Computed values

According to DFT (PBE), monoclinic Rb2Y2S3O (Pm) has a volume of 26 Å³ per atom.
At the DFT (PBE) level, rutile cobalt difluoride shows a volume of 12 Å³ per atom. Experiment gives it a volume of 11.68 Å³/atom (diffraction).
According to SevenNet-l3i5 (machine-learned potential), rhombohedral Hf5Al2C3 (R-3m) has a shear modulus (Hill average) of 73.51 GPa, a Young's modulus (Hill average) of 187.9 GPa, an elastic constant C11 of 254.3 GPa, an elastic constant C12 of 100.6 GPa, an elastic constant C13 of 90.62 GPa and an elastic constant C33 of 208.1 GPa.
According to DFT (PBEsol), rhombohedral Cd2SeTe (R3m) (-3.6% biaxial strain in the (0001) plane) has a calculated band gap of 0.0 eV.
According to DFT-LDA, trigonal ScInAlN3 (P3m1) has a volume of 10 Å³ per atom.
According to GW (G₀W₀@PBE), SrMgF4 (P4/mmm) has a calculated band gap of 9.1 eV.
According to DFT-LDA, WS2 (Pa-3) (at 1 GPa) (remark: doubtful: it includes the strain energy of another functional's geometry) has an enthalpy relative to the trigonal prismatic (2H) structure of 649.8 meV/atom.
According to r2SCAN meta-GGA, a sheet of MoSSe has a lattice constant a of 3.250 Å, a lattice constant b of 5.625 Å, a mean distance to the nearest neighbour of 2.445 Å, a height between the outermost atoms of 3.345 Å, a shortest distance from Se to its first shell of neighbours of 2.527 Å and a longest distance from Se to its first shell of neighbours of 2.535 Å.
According to DFT (PBE), tetragonal Re2MoO9 (I4/mmm) (I4/mmm order with 67% unlike pairs) has a density of 6.253 g/cm³, a mean distance to the nearest neighbour of 1.877 Å, a lattice constant a of 5.350 Å and a lattice constant c of 22.72 Å.
At the r2SCAN meta-GGA level, cubic gadolinium ferrite (Pm-3m) (at 20 GPa) shows a net moment of 1.9 μB per atom. As measured, GdFeO3 (orthoferrite, Pnma) at ambient pressure has a saturation moment per atom of 0.0098 μB (in a saturating field, weak ferromagnetic moment of canted antiferromagnet).
At the PBE+U level, monoclinic Li5VO5 (C2/c) shows a volume of 10 Å³ per atom.
At the EAM (force field) level, tetragonal Fe2Co3 (I4/mmm) shows a volume of 11 Å³ per atom.
According to vdW-DF-cx, rhombohedral InSbI6 (R3) has a hole mass (harmonic mean over directions) of 1.053 m_e.
At the PET-OMAD-S (machine-learned potential) level, hexagonal TaNb5N6 (P-6m2) shows a volume of 11 Å³ per atom.
According to DFT (PBE), trigonal Zn4S3Se (P3m1) has a calculated smallest direct gap of 1.504 eV.
At the HSE06 hybrid DFT level, Mg3Se2Te (P3m1) (-0.75% biaxial strain in the (0001) plane) shows a calculated smallest direct gap of 2.521 eV.
According to r2SCAN meta-GGA, trigonal AlB3N3P (P3m1) (at 0.5 GPa) has a density of states within about 0.2 eV of the Fermi level of 0.087 states/eV per atom.
According to DFT (PBE), rhombohedral AlTaSi2 (R3m) (at 8 GPa) has a density of states within about 0.2 eV of the Fermi level of 0.492 states/eV per atom and a mean Fermi velocity of 3.656 10⁵ m/s.
According to DFT (PBE), tetragonal SnSi2Ge3 (I-4m2) (+1.2% shear strain between [100] and [001]) has an energy relative to the unstrained cell of 0.586 meV/atom and a shear stress of 0.640 GPa.
At the PW91 level, monoclinic HfCo2PdSi4 (Pm) (remark: doubtful: it includes the strain energy of another functional's geometry) shows an energy of formation of -0.4 eV per atom.
At the DFT-LDA level, trigonal TiYO3 (P3m1) (at 5 GPa) shows a net moment of 0.2 μB per atom. Measurements on TiYO3 (phase not stated) at ambient pressure find a saturation moment per atom of 0.168 μB (4.2 K, b and c are easy axes, magnetization).
According to MACE-MPA-0 (machine-learned potential), tetragonal Fe3PtPd4 (P4/mmm) has an energy of formation of -0.1 eV per atom.
At the HSE03 level, a 2D sheet of W2SSe3 (remark: doubtful) shows an ionization potential of 5.4 eV.
At the DFT (PBE) level, rhombohedral lithium orthotellurate (R-3) shows a density of 3.329 g/cm³, a mean distance to the nearest neighbour of 1.925 Å and a lattice constant a of 5.793 Å. In experiments on Li6TeO6 (R-3), a = 7.922, c = 6.956 Å (diffraction).
According to MACE-MPA-0 (machine-learned potential), tetragonal Pb2BiAsO6 (P4/mmm) has a volume of 15 Å³ per atom.
According to PET-OMAD-S (machine-learned potential), tetragonal RhCuAl2 (P4/mmm) has a bulk modulus of 153 GPa.
According to DFT (PBEsol), tetragonal HfMoO4 (P4/mmm) (remark: not the ground state; doubtful: the gap is so narrow that the bands may be inverted) has a mean electron mass of 1.28 electron masses.
According to SevenNet-0 (machine-learned potential), cubic MoAl12 (Im-3) (-2% uniaxial strain along [111]) has a volume of 17 Å³ per atom.
According to DFT (PBE), rhombohedral WSn3S8 (R-3m) has a density of states within about 0.4 eV of the Fermi level of 0.395 states/eV per atom.
According to PET-OMat-S (machine-learned potential), orthorhombic Co2PtO4 (Imma) (remark: not the ground state) has a shear modulus (Hill average) of 45.94 GPa, a Young's modulus (Hill average) of 123.3 GPa, a Poisson's ratio (Hill average) of 0.342, a longitudinal speed of sound in a polycrystal of 4.960 km/s, a transverse speed of sound in a polycrystal of 2.430 km/s and an elastic Debye temperature of 360.0 K.
According to MACE-MPA-0 (machine-learned potential), rhombohedral LaYAlScO6 (R3) has a volume of 14 Å³ per atom.
According to DFT (PBEsol), trigonal TaWC (P3m1) has an elastic constant C13 of 194.8 GPa, an elastic constant C33 of 550.3 GPa, an elastic constant C44 of 163.4 GPa, a Poisson's ratio (Hill average) of 0.257, a longitudinal speed of sound in a polycrystal of 5.754 km/s and a transverse speed of sound in a polycrystal of 3.290 km/s.